Experiment gives C (Fd-3m) a static permittivity of 5.5 (diamond). We ran PBE0 on cubic carbon (C) (Fd-3m, No. 227) and found that its static dielectric constant is 5.5.
We ran PBE0 on In4Se3 (Pnnm) and found that its volume is 28.8 Å³/atom.
When trigonal catangasite (Ca3Ga3TaSi2O14) (P321, No. 150) is calculated with revPBE+D3, the formation energy is -2.63 eV/atom.
When Zr3Al (Pm-3m) is calculated with MS2, the elastic constant C33 is 154 GPa, the elastic constant C44 is 78.6 GPa and the elastic constant C66 is 78.6 GPa.
When FeSb2O4 (P42/mbc) is measured, the highest zone-centre phonon is 709 cm⁻¹ (polarised Raman). We ran r2SCAN+D3 on FeSb2O4 (P42/mbc) (remark: D3 may have made this false; without LO-TO splitting) and found that its highest zone-center phonon frequency is 713 cm-1.
When CdTe (F-43m) is measured, the C44 is 20.18 GPa (single crystal, 300 K). We ran PBE+D3 on zincblende cadmium(II) telluride and found that its elastic constant C33 is 49.8 GPa, its elastic constant C44 is 18.1 GPa and its elastic constant C66 is 18.1 GPa.
In experiments on Na2MoO4 (Fd-3m), the optical gap is 4.57 eV (absorption edge from [F(R)hv]^2 plot, UV-Vis diffuse reflectance). When spinel disodium molybdate is calculated with AM05, the calculated least direct gap is 4.48 eV.
In the lab, BaV2O5(SeO3) (Pnma) shows a = 13.929, b = 5.379, c = 8.985 Å (296 K, diffraction, on the paper's own axes). We ran RPBE on orthorhombic BaV2O5(SeO3) (Pnma, No. 62) (remark: it relaxed far from the starting structure) and found that its lattice constant a is 13.705 Å, its lattice constant b is 5.458 Å and its lattice constant c is 11.506 Å.
In the lab, NiSe2 (Pa-3) shows a volume of 17.67 Å³/atom (diffraction). We ran r2SCAN meta-GGA on pyrite-type nickel diselenide and found that its volume is 18.3 Å³/atom.
When WC (P-6m2) is measured, the bulk modulus is 383 GPa (ceramic, hot-pressed, 2.8 wt% W2C, about 1% porosity). When hexagonal tungsten monocarbide (P-6m2, No. 187) is calculated with PBE+D3, the bulk modulus is 402 GPa.
Measurements on BP (F-43m) find a volume of 11.68 Å³/atom (diffraction). We ran r2SCAN+rVV10 on zincblende boron monophosphide (F-43m, No. 216) and found that its volume is 11.6 Å³/atom.
When cesium hexaiodostannate(IV) double perovskite is calculated with HSE06 hybrid DFT (remark: the highest polar mode's), the TO phonon at Γ is 163 cm⁻¹.
Measurements on Cr23C6 (Fm-3m) find a = 10.66 Å (face-centred cubic). We ran r2SCAN+D4 on cubic Cr23C6 (Fm-3m, No. 225) and found that its lattice constant a is 10.627 Å.
When orthorhombic indium monoiodide (InI) (Cmcm, No. 63) is calculated with HSE06 hybrid DFT, the calculated band gap is 1.86 eV.
We ran DFT (PBEsol) on BaNd2CuO5 (P4/mbm) and found that its formation energy is -2.65 eV/atom.
We ran PBE0 on FeB-type YNi and found that its formation energy is -0.39 eV/atom.
We ran OFR2 on Ni2ZrAl (Fm-3m) and found that its volume is 14.0 Å³/atom.
In the lab, MgB2 (P6/mmm) shows a Debye temperature of 1050 K (fitted between 20 and 50 K, from the heat capacity's T³ term, on a powder). When AlB2-type magnesium diboride (P6/mmm, No. 191) is calculated with r2SCAN+D3, the longitudinal speed of sound is 11.1 km/s, the transverse speed of sound is 7.01 km/s and the Debye temperature is 1061 K.
Experiment gives CuAl2 (I4/mcm) a volume of 14.96 Å³/atom (diffraction). When khatyrkite (copper dialuminide) is calculated with HSE06 hybrid DFT, the volume is 14.7 Å³/atom.
In experiments on Ba2ZrS4 (I4/mmm), a = 4.854, c = 15.911 Å (single crystal, 100 K, single-crystal X-ray diffraction). When Ba2ZrS4 (I4/mmm) is calculated with DFT (PBE), the lattice constant a is 4.996 Å and the lattice constant c is 15.806 Å.
We ran PBE0 on lawsonite (CaAl2Si2O7(OH)2·H2O) (Cmcm, No. 63) and found that its calculated least direct gap is 7.94 eV.
We ran r2SCAN+rVV10 on cubic Mn5Si3O12 (Ia-3d, No. 230) and found that its formation energy is -2.48 eV/atom.
Measurements on CdGeAs2 (I-42d) find a band gap of 0.53 eV (chalcopyrite, 298 K). We ran G0W0@r2SCAN, plus r2SCAN's shift by spin-orbit coupling on chalcopyrite cadmium germanium diarsenide (lattice parameters and atomic positions from r2SCAN+rVV10) and found that its calculated band gap is 0.37 eV.
When rocksalt lanthanum monophosphide is calculated with rVV10, the calculated band gap is 0.00 eV.